Within r2SCAN, rhombohedral KIO3 (space group R3m) is found to have a volume of 17.9 Å³/atom. Measurements on KIO3 (P1) find a volume of 17.76 Å³/atom (diffraction).